A sheet of GeBi2SeTe3 (two layers, turned 180°, Se over Bi) was studied in rVV10 (remark: doubtful), where its work function Φ equals 4.3 eV. Within HSE06@PBE, Mg1 N2 Si1 (P3m1) is found to have a calculated band-gap energy of 3.0 eV. In the lab, Mg1 N2 Si1 (Pna21) shows a band gap of 5.6 eV (X-ray emission and absorption). Ce1 Cu1 P2 Zn1 (P3m1) was studied in r2SCAN, where its magnetic moment per atom equals 0.2 μB/atom. Mn1 Pb2 Se2 Te1 (P3m1) was studied in HSE06, where its magnetic moment per atom equals 0.8 μB/atom. Within LDA, an atomically thin sheet of S2 Sn1 (parallel-stacked bilayer, S on top of S) is found to have a calculated band-gap energy of 1.3 eV. Within PET-OMat-S (machine-learned potential), Cu1 P2 Y1 Zn1 (P3m1) is found to have a mean atomic volume of 18 Å^3/atom. An atomically thin sheet of Ga1 In1 S2 was studied in HSE06, where its calculated band-gap energy equals 3.0 eV. Within HSE06, an atomically thin sheet of Se1 Te1 W1 (two monolayers stacked with a 180° twist, tellurium over hollow sites) is found to have a calculated band-gap energy of 1.3 eV. An atomically thin sheet of In2 S1 Se1 (double layer, interlayer rotation 180°, Se at the In top site) was studied in LDA, where its calculated band-gap energy equals 1.0 eV. As1 Ga2 P1 (P-4m2) was studied in r2SCAN, where its me* equals 0.09 m_e. An atomically thin sheet of Mo1 Se2 (double layer, interlayer rotation 180°, Se–Se eclipsed across the interface) was studied in HSE06@PBE, where its calculated band-gap energy equals 1.9 eV. Within r2SCAN+D3(BJ), rock-salt SrS (Fm-3m) is found to have a mean atomic volume of 27 Å^3/atom. Experimentally, it has a volume of 27.26 Å³/atom (diffraction). Within RPBE, Al1 As2 Ga1 In2 P2 (Pm) (periodic 1/1 multilayer) is found to have a hole effective mass (harmonic mean over directions) of 0.107 m_e. Within LDA, K1 Li2 Na1 Te2 (Pmma) (periodic 1/1 multilayer) (remark: doubtful: it includes the strain energy of another functional's geometry) is found to have a formation energy per atom of -1.1 eV atom⁻¹. Within r2SCAN, Ge2 Ti1 V1 (Immm) is found to have a mean atomic volume of 15 Å^3/atom. Ag1 Cs1 O1 (Cmcm) was studied in AM05, where its calculated band-gap energy equals 1.5 eV. Within PW91, As1 Ba1 I1 Pb1 (Pmm2) (remark: doubtful: it includes the strain energy of another functional's geometry) is found to have a formation energy per atom of -0.8 eV atom⁻¹. Cu1 Ir1 (P4/mmm) (periodic 1/1 multilayer) was studied in r2SCAN, where its electronic DOS in a window of about ±0.4 eV centered on the Fermi energy equals 1.346 states/eV per atom. Within PBE, C1 N1 Ta1 W1 (P3m1) is found to have a calculated band-gap energy of 0.0 eV. Cs1 Na1 S1 (P4/nmm) was studied in PBE, where its theoretical density equals 3.345 g/cm3, its avg. NN distance rNN equals 3.125 Å, its lattice parameter a equals 4.838 Å, its unit cell dimension c equals 7.975 Å and its average distance from S to its 4 nearest neighbors equals 2.869 Å. As measured, it has a = 4.821, c = 7.856 Å (diffraction). Within PBEsol, Ag2MnCoO4 (P-6m2) (2 + 2 superlattice) is found to have a formation energy per atom of -1.0 eV atom⁻¹. Within PBEsol, NbMoSe2S2 (P3m1) (2 + 2 superlattice) (remark: doubtful) is found to have an electronic DOS in a window of about ±0.4 eV centered on the Fermi energy of 0.384 states/eV per atom. Within PBE, Cr1 Nb1 P4 Ta2 (Pmn2₁) (periodic 2/2 multilayer) is found to have a formation energy per atom of -0.8 eV atom⁻¹. Within PET-OMat-S (machine-learned potential), Fe6 Ni1 Pt1 (P4/mmm) (periodic 1/1 multilayer) (remark: doubtful: it relaxed to a cell whose proportions differ from the given one's by over 8%) is found to have a bulk modulus B of 135 GPa.